Computed values

When the Vac_Ge^{0} defect (site 1 of 3) in Ca2Pt3PdGe4 [P-4m2, tetragonal] (supercell size: 30 atoms) is calculated with r2SCAN, the density of states N(E) averaged over approximately EF ± 0.4 eV is 0.488 states/eV per atom. We ran PBEsol on the Br_Te defect (site 2 of 2) in TaTe2H [R3m, rhombohedral] (1 of 32 replaced) (remark: doubtful: it includes the strain energy of another functional's geometry) and found that its substitutional energy is 0.36 eV. We ran LDA on the P_S defect (next to 1 Ti and 2 Zr) in a sheet of Zr3TiS8 (1 of 24 replaced) (remark: doubtful) and found that its E_vac − EF is 6.59 eV. We ran LAK on the Ta_W^{0} defect (next to 4 Ta, 1 V and 9 W) in TaVW4 [P4/mmm, tetragonal] (supercell size: 24 atoms) and found that its density of states N(E) averaged over approximately EF ± 0.4 eV is 0.566 states/eV per atom. When the (10-10) Ti2PtAl3 surface [P63/mmc, hexagonal] (thickness t = 4.5 Å) is calculated with HSE06, the calculated bandgap is 0.00 eV. When Ti2MoWCo6Pt6 [I-42m, tetragonal] is calculated with EAM (force field), the bulk modulus is 216 GPa. When Sc3InS [R-3m, rhombohedral] is calculated with HSE06, the density of states N(E) averaged over approximately EF ± 0.4 eV is 0.469 states/eV per atom. We ran rev-vdW-DF2 on the (101) surface of TaNb4Ge3 [I4/mcm] (9.1 Å film) and found that its density of states N(E) averaged over approximately EF ± 0.2 eV is 0.646 states/eV per atom. We ran PBEsol on the Bi_Ga defect in L12 Fe3Ga [Pm-3m, cubic] (1 of 8 replaced) and found that its density of states N(E) averaged over approximately EF ± 0.4 eV is 0.641 states/eV per atom, its DOS spin polarization near EF is -37.08 %, its total spin moment per cell is 54.61 μB and its highest spin moment of any atom is 2.353 μB. As measured, ScCrO3 (Pnma) has an ordered moment of 2.7 μB (for Cr, at 1.5 K, by neutron diffraction, on a powder). When scandium chromite [Pnma, orthorhombic] is calculated with HSE06 (remark: not the ground state), the highest spin moment of any atom is 2.562 μB. When the (110) Nb2Rh2InSb surface [I-42d, tetragonal] (thickness t = 6.5 Å) is calculated with WC (remark: doubtful: it includes the strain energy of another functional's geometry), the specific surface energy is 2.11 J/m2. We ran LDA on Ru2Si [Pnma, orthorhombic] and found that its density of states N(E) averaged over approximately EF ± 0.4 eV is 0.800 states/eV per atom.